Crystal & Symmetry & Case & Functional & Result & experimental value \\
\hline
Ba2CrRuO6 & P63mc & double counting: following, kelvin: 600 & PBEsol+DMFT at 600 K & share of the density of states projected onto magnetic ions at the poorer gap edge in dynamical mean-field theory (0 if there is no gap or a wide band sets it) 44 % & - \\
Cs3NaLiF5 & I4mm & - & r2SCAN0 & calculated smallest valence-to-conduction band separation at the same k-point 9.13 eV; ρ 4.42 g cm⁻³; formation energy with respect to competing phases 36 meV per atom & - \\
CdRb$_{4}$As$_{2}$ & R$\bar{3}$m & - & r2SCAN+rVV10 & total magnetic moment per atom 0.00 μ_B/atom & - \\
NiRh2IrAl4 & P4/mmm & - & r²SCAN & total magnetic moment per atom 0.00 μ_B/atom & - \\
Pb$_{3}$Tl$_{4}$Te$_{2}$Se$_{3}$ & R$\bar{3}$m & - & r2SCAN+rVV10 & cell volume per atom 32.5 Å³ per atom & - \\
cubic perovskite SrCoO3 & Pm-3m & - & GGA-PBE & cell volume per atom 11.2 Å³ per atom & volume 11.23 Å³/atom (diffraction) \\
CrMnLi$_{3}$O$_{5}$ & C2/m & - & r2SCAN+U & total magnetic moment per atom 0.00 μ_B/atom & - \\
V$_{2}$CsF$_{7}$ & C2 & - & r2SCAN+U & ρ 3.70 g cm⁻³; formation energy with respect to competing phases 66 meV per atom & - \\
TaMnO$_{4}$ & P$\bar{1}$ & - & r2SCAN+U+rVV10 & largest atom-resolved magnetic moment 3.32 Bohr magnetons; saturation magnetization 0.00 T; energy of the lowest non-ferromagnetic order relative to the ferromagnetic state -15 meV per magnetic atom & - \\
HgSiS$_{3}$ & F222 & - & GGA-PBE & total magnetic moment per atom 0.00 μ_B/atom & - \\
PdTlF$_{3}$ & Pm$\bar{3}$m & - & HSE & calculated bandgap 3.47 eV & - \\
CuNa$_{7}$F$_{9}$ & P1 & - & r²SCAN & formation enthalpy -2.72 eV/atom & - \\
Cs2Co2Sn3O10 & C2/m & - & r²SCAN & calculated smallest valence-to-conduction band separation at the same k-point 1.39 eV & - \\
GeSi$_{3}$As & P$\bar{3}$m1 & - & r2SCAN+rVV10 & ρ 3.57 g cm⁻³; formation energy with respect to competing phases 39 meV per atom; E$_{coh}$ 4.32 eV/atom & - \\
Sc$_{2}$SbAsO$_{6}$ & R3 & - & HSE & calculated bandgap 4.36 eV & - \\
PbTlCl$_{3}$ & Cmcm & - & DD-RSH-CAM with spin-orbit coupling & calculated bandgap 3.98 eV & - \\